First-principles data

monoclinic double perovskite NbO₆Sr₂Y | DFT-HSE06 | computed smallest direct gap: 4.92 eV | computed E_g (with SOC): 4.89 eV [observed: band gap = 3.9 eV (powder, diffuse reflectance)]